Compound, Space group, Case, Theory, Remark, Result, experimental value
Ti8C3P2N3, "P-3m1, no. 164", "As substitutional on P, x_As = 25%", vdW-DF-cx, -, D(E) averaged from about 0.4 eV below to about 0.4 eV above E_F 0.358 states/eV per atom, -
ZrCu2In, Fm-3m, "(110) surface, 4.5 Å film", MACE-MPA-0 (machine-learned potential), -, surface energy γ 1.12 J m⁻², -
Sr2CdO3, "Immm, no. 71", -, DFT-PBEsol, -, average electron effective mass 0.31 m0, -
MgYSn2, "I4/mmm, no. 139", -, DFT (LDA), doubtful: it includes the strain energy of another functional's geometry, formation energy per atom -0.51 eV per atom, -
Ba2AuO2I, R-3m, "(11-20) surface, 10.8 Å film", DFT-HSE06, -, mean nearest-neighbor separation 2.406 Å; film thickness t from the outermost nuclear positions 9.599 Å; minimum nearest-neighbour distance 1.987 Å, -
chalcopyrite zinc silicon phosphide, "I-42d, no. 122", "B substitutional on Si, substituted fraction x = 1/8", DFT-r2SCAN, -, cell length a 5.325 Å; c lattice constant 10.39 Å; average bond length at the dopant site (4 nearest neighbors) 2.031 Å; relative change in mean atomic volume -2.655 %, -
Ta6CrGa, "Pm-3, no. 200", -, DFT-r2SCAN, -, stiffness matrix element C44 81.43 GPa; largest on-site spin moment 2.487 μ_B; ν (Hill average) 0.282; v_L (polycrystal) 4.659 km/s; polycrystalline transverse sound velocity 2.567 km/s; elastic-constant Debye temperature T_D 330.8 K, -
Mn2Fe5Co (11-20) surface, "R3m, no. 160", t_film = 3.6 Å, DFT-PBEsol, doubtful, mean nearest-neighbor separation 2.327 Å; film thickness t from the outermost nuclear positions 2.773 Å; minimum nearest-neighbour distance 2.243 Å, -
Mg2La2Sb2N, I4/mmm, "(100) surface, 9.1 Å film", DFT-PBEsol, -, surface energy γ 1.03 J m⁻², -
Y2RhSi2 (010) surface, "C2/m, no. 12", t_film = 4.2 Å, WC, -, electron work function 2.84 eV, -
CoCuAl2, "Fm-3m, no. 225", "neutral vacant Co site, 32-atom supercell, referenced to the pure elements", DFT-HSE06, doubtful: it includes the strain energy of another functional's geometry, defect formation enthalpy ΔH_f 0.02 eV, -
Ca6RuO8, I4/mmm, "neutral O vacancy (5-fold site), 30-atom cell, from the pure elements", MACE-MPA-0 (machine-learned potential), -, defect formation enthalpy ΔH_f 4.85 eV, -
Y5LuRu4Ni2, "I4/mmm, no. 139", -, DFT-r2SCAN, -, calculated E_gap 0.00 eV, -
SiSn (11-20) surface, "P6_3mc, no. 186", 8.4-Å-thick slab passivated with hydrogen, WC, -, electron affinity 3.30 eV, -
FrRuF6 (11-20) surface, "R-3m, no. 166", t_film = 12.2 Å, HISS, -, largest on-site spin moment 1.977 μ_B, -
K3H2F, "I4/mmm, no. 139", "O substitutional on F, substituted fraction x = 1/9", DFT-r2SCAN, -, total spin magnetic moment of the cell 1 μ_B; largest on-site spin moment 0.922 μ_B, -
Pb3Cd2S5, "C2/m, no. 12", "neutral Cd on the Pb site (site 2 of 2), 30-atom supercell, referenced to the pure elements", SevenNet-0 (machine-learned potential), -, defect formation enthalpy ΔH_f 0.14 eV, -
MgScRhZn, F-43m, "Pd substituting for Rh, 1 in 8", DFT (LDA), -, D(E) averaged from about 0.4 eV below to about 0.4 eV above E_F 0.613 states/eV per atom, -
InAl5N5P, "P3m1, no. 156", "neutral O in an interstitial position, 48-atom supercell, referenced to the pure elements", DFT-r2SCAN, -, defect formation enthalpy ΔH_f -2.13 eV, -
delafossite silver indium oxide, -, "Sb substitutional on Ag, substituted fraction x = 1/7", rev-vdW-DF2, -, calculated widest band gap in the vicinity of the Fermi level 0.772 eV; calculated occupied-unoccupied gap 0.000 eV, "undoped AgInO2 (3-layer polytype, R-3m): band gap 2.1 eV (powder, diffuse reflectance)"
TaNbO5, "Cm, no. 8", -, MACE-MPA-0 (machine-learned potential), -, atomic volume 19.2 Å3/atom, -
Ge2STe, P21/m, -, SevenNet-l3i5 (machine-learned potential), -, atomic volume 24.9 Å3/atom, -
Pt2In3, "P-3m1, no. 164", -, SCAN+rVV10, -, D(E) averaged from about 0.4 eV below to about 0.4 eV above E_F 0.221 states/eV per atom, -
Ti2CoIr3, "R-3m, no. 166", -, DFT-PBEsol, doubtful: the cell and its end members may not have kept one structure, formation energy referenced to the Fd-3m phases of TiCo2 and TiIr2 -72.17 meV per atom, -